formula & symmetry & lab value & functional & formation energy from the elements [eV/atom] \\
\hline
Mn2FeCo & P4/mmm & - & r²SCAN & 0.00 \\
cubic BaZrO₃ & - & formation enthalpy = -1780 kJ/mol (298 K, Barin's thermochemical tables) & r²SCAN & -3.60 \\